SevenNet-0 (machine-learned potential) gives CuRuCo₅ (space group I4mm) a lowest ω_opt(Γ) (< 0 if imaginary) of 54.09 cm⁻¹. DFT-r2SCAN gives Au₃PtKC₆N₆ (space group P312) (remark: doubtful: a missing or small moment may come from starting with too little spin, or none) a density of states within about 0.4 eV of the Fermi energy of 0.330 states/eV per atom. DFT-HSE06 predicts that InHgAsS (space group R3m) has a formation energy per atom of -0.3 eV per atom. LAK predicts that MgGa2GeN4 (space group Pmm2) has a computed E_gap of 1.8 eV. DFT-PBEsol gives Zn₃Pt₅ (space group R3̄m) a cell volume per atom of 14 Å³/atom. HSE03 predicts that Cu₂MgBaP₂ (space group P3̄m1) has a density of states within about 0.2 eV of the Fermi energy of 0.044 states/eV per atom. DFT-r2SCAN gives K3SbO4 (space group P-43n) (-1.5% biaxial strain in the (001) plane) a computed E_gap of 3.3 eV. MACE-MPA-0 (machine-learned potential) predicts that Ru₃Ir₃Ti₂ (space group P3̄m1) has a formation energy per atom of -0.5 eV per atom. DFT-r2SCAN gives palladium(II) sulfide (space group P6₃/mmc) ((0001) plane strained biaxially by +2%, remaining dimensions unchanged) (remark: doubtful) an average vF of 3.463 10⁵ m/s. DFT-r2SCAN gives Ga₂RuZr₆ (space group P6̄2m) a bulk modulus B of 115 GPa. As measured, C16H8F6O6S2 (P-1) has a volume of 11.34 Å³/atom (100 K, diffraction). PET-OMAD-S+D3(BJ) (machine-learned potential) gives C₁₆H₈F₆O₆S₂ (space group P1̄) a cell volume per atom of 11 Å³/atom. PET-OMAD-S (machine-learned potential) gives InZnSiN₃ (space group Cc) a bulk modulus B of 171 GPa.